Computed values

Crystal, Symmetry, Case, Theory, Remark, Result, lab value
A15 V3Au, -, -, DFT (PBEsol), -, density of states within about 0.2 eV of the Fermi energy 1.761 states/eV per atom, -
Cr1 I6 Li1 Rb2, P-3m1, -, PBEsol+SOC, -, net magnetization 0.30 μB per atom, -
NiO, R-3m, +0.75% uniaxial strain along [1-100], DFT (PBEsol), -, length of lattice vector a 2.938 Å; cell length c 7.064 Å; mass per unit volume 7.083 g/cc; mean distance to the closest neighbouring atom 2.059 Å; shortest bond length from Ni to its first coordination sphere 2.059 Å; longest Ni–X distance (X = first-shell neighbor) 2.065 Å, "unstrained NiO (NaCl type, rhombohedrally distorted, R-3m): a = 4.18 Å; unstrained NiO (trigonal, R-3m): density = 6.79 g/cm³ (296 K, X-ray density)"
In1 N1, P42/mnm, -1.5% biaxial strain parallel to (001), B3PW91, -, computed smallest direct gap 1.139 eV, unstrained In1 N1 (P63mc): band gap = 0.7 eV (approximate)
Cu1 Ni1 Pt1, P3m1, -, DFT (r2SCAN), -, formation energy 0.05 eV per atom, -
Au4 In1, Imma, -, HSE03, -, density of states within about 0.2 eV of the Fermi energy 0.267 states/eV per atom, -
Ca3 Cu1 N2 O1, P4/mmm, +1% [001] uniaxial strain, DFT (PBEsol), -, density of states within about 0.2 eV of the Fermi energy 0.529 states/eV per atom; energy difference ΔE with respect to the unstrained lattice 0.978 meV per atom; tension-positive uniaxial stress 2.111 GPa, -
Al2 Ta1 Zn1, P4/mmm, -, WC, -, polycrystalline longitudinal sound velocity 5.470 km s⁻¹; shear sound speed (polycrystalline) 3.150 km s⁻¹; Debye temperature ΘD from the average sound velocity 421.0 K, -
In2 Pb1, Fm-3m, -, DFT (PBEsol), doubtful, density of states within about 0.2 eV of the Fermi energy 0.269 states/eV per atom, -
Ga1 In5 Sb6, C222, +2% biaxial strain parallel to (010), hybrid DFT (HSE06), -, computed electronic band gap 0.00 eV, -
Al1 Mg2 Pd1, P4/mmm, -3.6% [100] uniaxial strain, EAM (force field), -, energy difference ΔE with respect to the unstrained lattice 0.341 meV per atom; tension-positive uniaxial stress -0.144 GPa, -
Hf2 Ir3 Ru3 Sc3 Zr1, Imm2, -2.25% biaxial strain parallel to (010), rev-vdW-DF2, -, computed electronic band gap 0.00 eV, -
Al1 As1 C2 Mn4, P-6m2, spin-unpolarized, hybrid DFT (HSE06), -, density of states within about 0.2 eV of the Fermi energy 0.470 states/eV per atom; energy relative to the FM-initialized state 1433 meV per Mn atom, -
Mg3La3Pt2Pd, P-62m, -, PET-OMat-S (machine-learned potential), -, lowest q = 0 optical phonon frequency ν_opt (minus sign if imaginary) 65.74 cm⁻¹, -
hexagonal Gd2O3, -, +1.8% [11-20]/[1-100] shear strain, DFT (r2SCAN), -, net magnetization 2.80 μB per atom, -
In1 N1 Ni2 Sc1, P4/mmm, -, DFT (r2SCAN), -, C33 354.0 GPa; C44 36.46 GPa; ν (Hill average) 0.329; polycrystalline longitudinal sound velocity 5.568 km s⁻¹; shear sound speed (polycrystalline) 2.812 km s⁻¹; Debye temperature ΘD from the average sound velocity 393.2 K, -
As4 Ca3 Zn2, C2/m, -, PET-OMat-S (machine-learned potential), -, shear modulus (VRH average) 28.22 GPa; E_Hill 71.44 GPa; ν (Hill average) 0.266; polycrystalline longitudinal sound velocity 4.443 km s⁻¹; shear sound speed (polycrystalline) 2.509 km s⁻¹; Debye temperature ΘD from the average sound velocity 293.6 K, -
As1 F3, Ama2, -, GW (G0W0 from r²SCAN), doubtful: the result may owe much to the strain of another method's geometry, reflectance at 589 nm 3.472 %; real refractive index (589 nm) 1.458; real refractive index (193 nm) 1.569; extinction coefficient at 193 nm 0.000, -
Cd3 Hg2 Te6 Zn1, P3m1, +1.6% biaxial strain parallel to (0001), Stillinger-Weber (force field), -, energy difference ΔE with respect to the unstrained lattice 4.165 meV per atom; mean biaxial stress (tension positive) 1.251 GPa, -
MgAgZn2Te4, Ama2, -, DFT (r2SCAN), -, density of states within about 0.4 eV of the Fermi energy 0.393 states/eV per atom; shear modulus (VRH average) 12.29 GPa; E_Hill 33.78 GPa; ν (Hill average) 0.374; polycrystalline longitudinal sound velocity 3.404 km s⁻¹; shear sound speed (polycrystalline) 1.528 km s⁻¹, -
Pd1 Sn6, P4/mmm, -, WC, doubtful, density of states within about 0.2 eV of the Fermi energy 0.405 states/eV per atom, -
C4H12F4O2S2Sn2, P-1, -, r²SCAN+D3(BJ), -, mean atomic volume 11.6 A^3/atom, "volume = 11.90 Å³/atom (100 K, diffraction)"
F1 N2 Rb2, C2/m, -, PET-MAD-S 1.6 (machine-learned potential), -, bulk modulus 23 GPa, -
Mo1 P2 V1, P63/mmc, in the MnMoP2 lattice, PET-OMat-S (machine-learned potential), -, bulk modulus 209 GPa, -
As1 Cs1 Na1 Rb1, P63mc, 4 GPa, DFT (r2SCAN), doubtful: two programs disagree under PBEsol, hole conductivity effective mass (directional harmonic mean) 4.031 m_e, -
Al2 C2 Cr3 Mo1, P3m1, -, HSEsol, -, density of states within about 0.2 eV of the Fermi energy 0.332 states/eV per atom, -
Ag1 La2 Li1 O2 Te2, P-4m2, -, hybrid DFT (HSE06), -, "mass per unit volume 6.446 g/cc; mean distance to the closest neighbouring atom 2.611 Å; length of lattice vector a 4.225 Å; cell length c 9.811 Å; ⟨dNN⟩ (Te site, 4-fold coordination) 2.819 Å", -
F1 Ga1 N1, C2/m, -, r²SCAN+rVV10, -, mean atomic volume 19.2 A^3/atom, -
In3GaBi4, R-3m, -, DFT (PBEsol), -, formation energy 0.07 eV per atom, -
VWMnGe, F-43m, -, DFT (r2SCAN), not the ground state; doubtful, "mass per unit volume 11.28 g/cc; mean distance to the closest neighbouring atom 2.588 Å; length of lattice vector a 5.976 Å; ⟨dNN⟩ (W site, 8-fold coordination) 2.588 Å", -
Ga1 Mo4 Se4 Te4, F-43m, -1.5% biaxial strain parallel to (001), DFT (PBEsol), -, mean atomic volume 22.5 A^3/atom, unstrained Ga1 Mo4 Se4 Te4 (F-43m): volume = 23.03 Å³/atom (diffraction)
ordered Ge0.5Sn0.5Te, P4/mmm, -, revTPSS, -, reflectance at 589 nm 73.08 %; real refractive index (589 nm) 3.520; extinction coefficient at 589 nm 5.646; real refractive index (193 nm) 1.397; extinction coefficient at 193 nm 2.253, -